A (11-20)-oriented surface of Cd2Gd (space group P6/mmm) (4.9 Å thick film) was studied in LDA+U+SOC, where its net magnetic moment μ equals 2.6 μB per atom.
In experiments on In0.25Ga0.75As (alloy, F-43m), the band gap is 1.18 eV (film, strained on GaAs, optical measurement). Within r2SCAN0, a neutral As-on-In antisite (AsIn) in Ga3InAs4 (space group Pm) (32-atom host supercell) is found to have a calculated widest gap in the density of states around E_F of 0.979 eV and a calculated energy gap between occupied and unoccupied states of 0.979 eV.
TiAl5 (space group Cmmm) was studied in PET-OMAD-S (machine-learned potential), where its cell volume per atom equals 16 Å^3/atom.
A (100)-oriented surface of InRh3 (space group Pmmn) (9.0 Å thick film) was studied in optB88-vdW, where its work function equals 4.8 eV.
Experiment gives ZnMgO2 (alloy, P63mc) a band gap of 4.5 eV (film). ZnMgO2 (space group Cmmm) was studied in DSH, where its calculated widest gap in the density of states around E_F equals 5.116 eV and its calculated energy gap between occupied and unoccupied states equals 5.116 eV.
Within r2SCAN+rVV10, a neutral vacancy on the W sublattice (VW) (site 2 of 3) in Mo3W5 (space group P4/mmm) (32-atom supercell, Mo-rich conditions) is found to have a defect formation energy of 3.7 eV.
PtSn2NbTe4Se4 (space group P2/m) was studied in r2SCAN+D3(BJ), where its electronic density of states near the Fermi level (within about 0.4 eV) equals 0.437 states/eV per atom.
A (100)-oriented surface of MoV2O6 (space group P4_2/mnm) (7.0 Å thick film) was studied in r2SCAN+rVV10, where its work function equals 5.9 eV.